First-principles data

Compound; Symmetry; Theory; Mean atomic volume [Å3/atom]; expt.
tetragonal Be2TeSe; P-4m2; GGA-PBEsol; 19.5; -
AlB2-type YB2; P6/mmm; GGA-PBEsol; 11.8; volume = 12.12 Å³/atom (diffraction)
A15 Nb3Ir; -; GGA-PBEsol; 16.7; volume = 16.92 Å³/atom (diffraction)
B2 ScAg; Pm-3m; GGA-PBE; 20.3; volume = 19.86 Å³/atom (diffraction)